Sr2Au2AsSb (P-6m2) | HSE06 | computed energy gap: 0.0 eV
CoPtNi2Si4 (Amm2, No. 38), 50% unlike-species pairs, Amm2 ordering | HSE06 | computed energy gap: 0.0 eV
SnTeS4 (P-1, No. 2) | PBE0 | computed energy gap: 1.8 eV
LaAgSeSO8 (P3m1, No. 156) | evGW@r2SCAN | computed energy gap: 7.1 eV
Al4PAsSb2 (I-42m) | HSE06 | computed energy gap: 1.6 eV
C6H16Cu2N2O12 (P-1, No. 2), external pressure of 1 GPa | HSE06+D3(BJ) | computed energy gap: 0.7 eV
BeHgPbSe4 (I-4, No. 82) | HSE06 | computed energy gap: 0.9 eV
BaFePtO6 (P-31c, No. 163), spin-paired calculation | r2SCAN | computed energy gap: 0.0 eV
Pt3Zn4 (R-3m) | HSE06 | computed energy gap: 0.0 eV
lead metastannate (PbSnO3) (C2/m, No. 12), (001) in-plane biaxial strain of -0.75% | LDA | computed energy gap: 1.9 eV; vs measured: unstrained PbSnO3 (Fd-3m): band gap = 2.8 eV (powder, UV-vis diffuse reflectance)
A-type yttrium oxide | sX-LDA | computed energy gap: 5.6 eV; vs measured: Y2O3 (Ia-3): band gap = 5.6 eV (approximate)
YCuGa (C2/m, No. 12) | AM05 | computed energy gap: 0.0 eV
rock-salt CaO (Fm-3m), -1.2% biaxial strain in the (110) plane | HSE12 | computed energy gap: 5.8 eV; vs measured: unstrained CaO (rocksalt, Fm-3m): band gap = 6.9 eV
Rh3Ir5 (I-4m2) | BEEF-vdW | computed energy gap: 0.0 eV
Zr4PdPtNi2Si4 (Pm) | AM05 | computed energy gap: 0.7 eV
W3ZrS7Te (P3m1, No. 156), external pressure of 4 GPa | HSE06+D3(BJ) | computed energy gap: 0.0 eV